First-principles data

With vdW-DF-cx, we obtain for strontium replacing yttrium (SrY) in CaYIn6 (space group P4/mmm) (1-in-4 replacement) (remark: doubtful: it includes the strain energy of another functional's geometry) a substitution energy E_sub of 0.4 eV. With rVV10, we obtain for the neutral oxygen vacancy (VO) in Sr3AlO4H (space group I4/mcm) (36-atom simulation cell, with respect to the elemental phases) (remark: doubtful: it includes the strain energy of another functional's geometry) a formation energy E_f of 6.5 eV. Calculations on Hf6FeGe2 (space group P31m) with optPBE-vdW yield a density of states within about 0.4 eV of the Fermi energy of 0.978 states/eV per atom. Calculations on SrIn4Ga3 (space group P4/mmm) with HSE06 yield a density of states within about 0.4 eV of the Fermi energy of 0.297 states/eV per atom. Calculations on nickel replacing platinum (NiPt) (4-fold site) in Sr2RuPt3Ge4 (space group P-4m2) (1-in-9 replacement) with PBEsol (remark: doubtful: it relaxed to a cell whose proportions differ from the given one's by over 8%) yield a substitution energy E_sub of 1.0 eV. With HSE06, we obtain for selenium replacing oxygen (SeO) (site 4 of 4) in SrPbHf2O6 (space group Amm2) (1-in-18 replacement) a computed largest spacing between adjacent energy levels near the Fermi level of 4.044 eV and a computed occupied-unoccupied gap of 4.044 eV. With SevenNet-l3i5 (machine-learned potential), we obtain for a neutral Ga vacancy (8-fold site) in AgGa6 (space group P4/mmm) (28-atom cell, Ga-rich) a formation energy E_f of 0.3 eV. Calculations on the neutral indium vacancy (VIn) in ScCu9In2 (space group C2/m) (simulation box of 36 atoms) with HSE12s yield a density of states within about 0.4 eV of the Fermi energy of 0.363 states/eV per atom. Calculations on Zn substituting for Cu (next to 4 Al and 10 Cu) in Ru2Cu7Al3 (space group P3m1) (14.3% Zn) with HSE06 yield a density of states within about 0.4 eV of the Fermi energy of 0.353 states/eV per atom. Calculations on BaTa2Se5S (space group Cm) with r2SCAN yield a hole conductivity effective mass (directional harmonic mean) of 0.429 mₑ. Calculations on a sheet of ZrSiTe (space group P4/nmm) (thickness of 2 layers) with HSE03 yield a computed electronic band gap of 0.0 eV. With LDA, we obtain for VTe2H (space group R3m) an electron effective mass of 0.61 mₑ. Calculations on the (11-20) surface of CrMoCN (space group P-3m1) (4.1 Å film) with PBEsol+DMFT yield a maximum long-time d-shell magnetic moment in the paramagnetic phase of 0.637 μB, a largest instantaneous d-shell moment m_inst of 2.062 μB and a m*/m_band of 1.487. With HSE06, we obtain for a (100)-oriented surface of ScTiIr (space group Pnma) (9.7 Å thin film) a work function Φ of 2.9 eV. With r2SCAN, we obtain for the neutral vanadium self-interstitial in Mo2VSe6 (space group Cm) (27-atom simulation cell, with respect to the elemental phases) (remark: doubtful: it includes the strain energy of another functional's geometry) a formation energy E_f of -0.9 eV. Calculations on a (100)-oriented surface of Pd8InAl2 (space group C2/m) (6.4 Å thin film) with r2SCAN yield an E_surf of 1.7 J/m^2. With PBEsol, we obtain for Ca5Zn4Ge (space group P4/mmm) a V/N of 23 A^3/atom. With PBEsol, we obtain for Nb2Mo6CN7 (space group P3m1) an incompressibility of 368 GPa. With HISS, we obtain for a (010)-oriented surface of Tl2HfSe3 (space group P2_1/m) (7.9 Å thin film) an EA of 3.2 eV. With LDA, we obtain for the neutral carbon vacancy (VC) (next to 5 Nb and 1 Ta) in TiNb4TaC6 (space group P1) (36-atom simulation cell, with respect to the elemental phases) (remark: doubtful: it includes the strain energy of another functional's geometry) a formation energy E_f of 0.3 eV. With r2SCAN+rVV10, we obtain for Ti4VGe3 (space group C2/c) a density of states within about 0.4 eV of the Fermi energy of 0.764 states/eV per atom. With HSE06, we obtain for a (001)-oriented surface of Pt2Pd8Sn (space group C2/m) (5.9 Å thin film) a density of states within about 0.2 eV of the Fermi energy of 0.639 states/eV per atom. When BP (F-43m) is measured, the band gap is 2.1 eV. Calculations on cubic BP with WC yield a computed largest spacing between adjacent energy levels near the Fermi level of 1.156 eV and a computed occupied-unoccupied gap of 1.156 eV. Calculations on a (110)-oriented surface of RhCu4Zn5 (space group P4/mmm) (6.3 Å thin film) with r2SCAN+SOC (remark: doubtful: the cells may differ in a second way, such as a distortion that only some of them made, so their differences needn't come from the stated change) yield a work function Φ of 4.7 eV.